Experimentally, CaTiO3 (Pnma) has a shear modulus of 106 GPa (ultrasonic interferometry). Calculations on cubic perovskite calcium titanate with PBE yield a shear modulus (VRH average) of 105.2 GPa, a Young's modulus (Voigt–Reuss–Hill average) of 262.9 GPa, a C11 of 331.1 GPa, a C12 of 96.63 GPa and a C44 of 97.85 GPa.
Calculations on Zr3HfCN3 in I4mm with PET-OMAD-S (machine-learned potential) yield an incompressibility of 236 GPa.
Calculations on the (100) surface plane of alpha-diniobium carbide in Pnma (21.7 Å film) with r²SCAN yield a WF of 3.24 eV.
When Al2O3 (amorphous) is measured, the electron affinity is 3 eV. Calculations on the (100) surface plane of theta-alumina (11.6 Å film) with rev-vdW-DF2 yield an EA of 2.76 eV.
Calculations on a neutral vacancy on the Se sublattice (site 2 of 3) in SnGe3SSe3 in R3m (32-atom cell, from the pure elements) with TPSS (remark: doubtful: it includes the strain energy of another functional's geometry) yield a defect formation enthalpy ΔHf of 2.20 eV.
With PBE, we obtain for the (11-20) surface plane of tantalum carbide in P63mc (3.4 Å film) (remark: doubtful: the average over energy may be far from the value at the Fermi level itself, and can even change the other way) an electronic density of states near the Fermi level (within about 0.2 eV) of 0.383 states/eV per atom.
With optB88-vdW, we obtain for GaSc2InO6 in R3 an effective mass of electrons of 0.43 m_0.
Calculations on Sn2KSiP3 in Pmc21 with PBE yield a mean separation ⟨d⟩ between silicon and its 3 closest neighbors of 2.407 Å.
With revPBE+D3(BJ), we obtain for the (11-20) surface of InAlO3 in R3c (10.2 Å film) an EA of 4.28 eV.
Calculations on a neutral vacancy on the Mg sublattice (site 4 of 7) in GaMoMg14 in Amm2 (32-atom cell, from the pure elements) with PET-OMAD-S (machine-learned potential) yield a defect formation enthalpy ΔHf of 0.84 eV.
Experiment gives ScN (Fm-3m) a band gap of 0.9 eV. Calculations on zinc-blende scandium nitride with B3LYP yield a theoretical Eg of 4.05 eV.
With r²SCAN, we obtain for a neutral vacancy on the Ta sublattice in Ti3TaSi4 in Pmmm (32-atom cell) an electronic density of states near the Fermi level (within about 0.4 eV) of 0.564 states/eV per atom.
With PBE+D3(BJ), we obtain for a 2D sheet of CdI2-type hafnium disulfide (2 layers) a cleavage energy of 0.42 J/m2.
With AM05, we obtain for vanadium on the Ti site in half-Heusler SnPtTi in F-43m (1 in 8) a theoretical max. energy gap near EF of 0.470 eV and a theoretical energy gap between occupied and unoccupied states of 0.000 eV.
Calculations on Na3Li3ZnGa2 in Cm with RPBE (remark: doubtful: it includes the strain energy of another functional's geometry) yield a ΔE_mix vs. C2/m Na6ZnGa2 and C2/m Li6ZnGa2 of 49.63 meV per atom.
Calculations on a neutral Ru vacancy in hcp Ru in P63/mmc (36-atom cell) with PBE yield a mean outward displacement of first-shell atoms from the defect site of -0.002 Å and a max. displacement of host atoms of 0.025 Å.
Measurements on ScNaO2 (R-3m) find a = 3.166, c = 16.27 Å (diffraction). With PBEsol, we obtain for O3-ScNaO2 in R-3m an a of 3.146 Å, a c-axis lattice parameter of 16.24 Å, a D_calc of 3.576 g/cm3, an avg. NN distance rNN of 2.199 Å and a separation of the closest pair of atoms of 2.123 Å.
Calculations on the (110) surface plane of NiPdGeSi in Pmm2 (9.4 Å film) with PBE yield an electronic density of states near the Fermi level (within about 0.2 eV) of 0.286 states/eV per atom.
With PBEsol, we obtain for ZnMgO2 in Cmmm an a of 7.741 Å, a b-axis lattice constant of 7.802 Å, a c-axis lattice parameter of 3.274 Å, a D_calc of 4.088 g/cm3, an avg. NN distance rNN of 1.947 Å and a mean separation ⟨d⟩ between magnesium and its 4 closest neighbors of 1.972 Å.
With PBEsol, we obtain for the (10-10) surface of CrFeTe2 in P-3m1 (10.4 Å film) a maximum atom-resolved spin moment of 2.932 μB.
With PBE, we obtain for the (100) surface plane of orthorhombic molybdenum digermanide (9.5 Å film) (remark: doubtful: it includes the strain energy of another functional's geometry) a surface energy γ of 1.77 J/m2.
With AM05, we obtain for a (10-10)-oriented slab of zinc telluride (about 7 Å thick, with Se for the outermost Te) an IP of 5.67 eV.
Experimentally, CrTe (NiAs type, P63/mmc) has an ordered moment of 2.45 μB (for Cr). Calculations on NaCl-type chromium monotelluride with PBE yield an electronic density of states near the Fermi level (within about 0.2 eV) of 0.435 states/eV per atom, an avg. Fermi velocity vF of 6.972 10⁵ m/s, a spin polarisation near the Fermi level of 92.22 % and a maximum atom-resolved spin moment of 3.756 μB.
Calculations on a (110)-oriented slab of mercury selenide (about 9 Å thick) with PBEsol yield an IP of 5.29 eV.